Simulation summary

compound & space group & case & theory & remark & result & experimental value \\
\hline
zinc-blende BP & - & (110)-oriented surface, 9.5 Å thin film & PET-OMAD-S (machine-learned potential) & - & surface energy 2.24 J/m2 & - \\
Sn2S3Se & Cm & sheet, 1 layer & r2SCAN+rVV10 & doubtful & ionization energy 6.75 eV & - \\
InAlO3 & Cm & - & PBEsol & - & volume 11.1 Å³/atom & - \\
wurtzite ZnO & P63mc & (10-10) surface, 11.2 Å film & MACE-MPA-0 (machine-learned potential) & - & surface energy 0.89 J/m2 & - \\
Bi2SbAsSe3Te3 & Pm & - & PET-OMAD-S+D3(BJ) (machine-learned potential) & - & bulk modulus 50 GPa & - \\
In3PAs2 & P3m1 & (11-20) surface, 4.3 Å film & PBEsol & - & computed band gap 1.56 eV & bulk In3PAs2 (alloy, F-43m): band gap 0.7 eV (0 K, transmission edge and photoluminescence) \\
rhombohedral Bi & R-3m & (11-20) surface, 11.5 Å film & LDA & doubtful & density of states within about 0.2 eV of the Fermi level 0.139 states/eV per atom & - \\
rhombohedral Al$_2$Fe$_4$NbTa & R-3m, rhombohedral & - & PBE & - & elastic constant C33 397.8 GPa; elastic constant C44 133.5 GPa; Poisson's ratio (Hill average) 0.243; longitudinal speed of sound in a polycrystal 6.698 km/s; transverse speed of sound in a polycrystal 3.901 km/s; elastic Debye temperature 548.4 K & - \\
orthorhombic PbAu$_2$P$_2$ & Cmcm, orthorhombic & (110)-oriented surface, 9.5 Å thin film & PBE & - & work function 4.52 eV & - \\
cristobalite-type BAsO$_4$ & I-4, tetragonal & neutral As monovacancy, 30-atom host supercell, chemical potentials taken from the elemental phases & revTPSS & doubtful: it includes the strain energy of another functional's geometry & formation energy 8.49 eV & - \\
orthorhombic KSi$_3$P$_3$ & Pnma, orthorhombic & - & PET-OMAD-S (machine-learned potential) & - & elastic Debye temperature 332.4 K & - \\
tetragonal LiBr & I4/mmm, tetragonal & Se dopant on a Br site, +2% biaxial strain in the (001) plane, 1/16 doping & PBE & - & net spin moment of the cell 1 μB; largest spin moment on one atom 0.316 μB & - \\
rhombohedral Al$_2$Ga$_2$InP$_5$ & R3m, rhombohedral & - & PBEsol & - & volume 21.3 Å³/atom & - \\
monoclinic MoNb$_2$WTa$_2$C$_3$N$_3$ & Cm, monoclinic & - & PBEsol & - & density of states within about 0.4 eV of the Fermi level 0.297 states/eV per atom; energy of mixing from Ta2WNb3C3N3 and Ta2WMo3C3N3 in the P31m structure -15.83 meV/atom & - \\
BaCaTa$_{2}$O$_{6}$ (barium calcium tantalum oxide) & Fm$\bar{3}$m & - & PBEsol & - & formation energy -2.89 eV/atom & - \\
monoclinic Al$_3$ScN$_4$ & Cm, monoclinic & Hf dopant on a Sc site (site 2 of 2), 1-in-4 replacement & r2SCAN & - & net spin moment of the cell 1 μB; largest spin moment on one atom 0.214 μB & - \\
trigonal SnSi$_2$Ge$_3$ & P3m1, trigonal & neutral Sn monovacancy, cell size N$_{atoms}$ = 24 & PBE & - & density of states within about 0.4 eV of the Fermi level 0.256 states/eV per atom & - \\
TaN & P63/mmc & - & rev-vdW-DF2 & - & density of states within about 0.4 eV of the Fermi level 0.244 states/eV per atom & - \\
Ba2F2BrCl & P4mm & - & HSE06@PBE & - & computed widest gap near the Fermi level 6.331 eV; computed gap between filled and empty levels 6.331 eV & - \\
monoclinic Al$_2$CuTi$_3$ & P2/m, monoclinic & - & PBE & - & net magnetic moment 0.10 μB/atom & - \\
3R-MoSe$_2$ & - & atomically thin sheet, 4L & LDA & doubtful & ionization energy 5.24 eV & - \\
monoclinic GeSiN$_2$O & Cm, monoclinic & - & SevenNet-0 (machine-learned potential) & - & volume 13.1 Å³/atom & - \\
orthorhombic HfO$_2$ & Pca2$_1$, orthorhombic & - & PBEsol & - & volume 10.9 Å³/atom & HfO2 (P21/c): volume 11.53 Å³/atom (diffraction) \\
rock-salt InN & Fm-3m, cubic & - & PBE+D3(BJ) & - & density of states within about 0.4 eV of the Fermi level 0.022 states/eV per atom & - \\
trigonal CrNaS$_2$ & P-3m1, trigonal & (11-20)-oriented surface, 7.0 Å thin film & PBEsol & - & electron affinity 4.04 eV & - \\
tetragonal FeLiP & P4/nmm, tetragonal & (100)-oriented surface, 5.5 Å thin film & PBEsol & doubtful & work function 4.35 eV & - \\
In$_3$AlSe$_4$ & - & Hg dopant on an In site (site 2 of 3) in a sheet, 1-in-9 replacement & r2SCAN & doubtful & work function 5.72 eV & - \\
Ti2CN & Pmmn & neutral H interstitial, 32-atom cell, from the pure elements & r2SCAN & - & formation energy 1.57 eV & - \\
monoclinic CoMnSb$_4$ & P2/m, monoclinic & (110)-oriented surface, 5.7 Å thin film & PBE & - & density of states within about 0.2 eV of the Fermi level 0.429 states/eV per atom; spin polarisation near the Fermi level -25.91 %; largest spin moment on one atom 0.467 μB & - \\
tetragonal PdAs$_2$ & I4/mmm, tetragonal & - & rev-vdW-DF2 & - & density of states within about 0.2 eV of the Fermi level 0.411 states/eV per atom; mean Fermi velocity 7.905 10⁵ m/s & - \\
Ta & - & (110) film, about 14 Å thick, with Mo for the outermost Ta & LDA & - & work function 4.72 eV & - \\
Mg3Zn2O5 & C2/m & (100) surface, 8.7 Å film & PBE & - & electron affinity 4.01 eV & - \\